## Cd₂Hg₃S₃Se₂ (R3m)
PET-OMAD-S (machine-learned potential) results
enthalpy of formation: -0.4 eV atom⁻¹

## GePb₂Si₅ (Cm)
PBEsol results
enthalpy of formation: 0.3 eV atom⁻¹

## wurtzite InN, +0.8% biaxial strain in the (0001) plane
GFN1-xTB (tight binding) results
average volume per atom: 18 Å3/atom
measured: unstrained InN (P63mc): volume 15.39 Å³/atom (diffraction)

## Ca₃N₄SrZn₂ (Amm2)
r2SCAN results
average volume per atom: 17 Å3/atom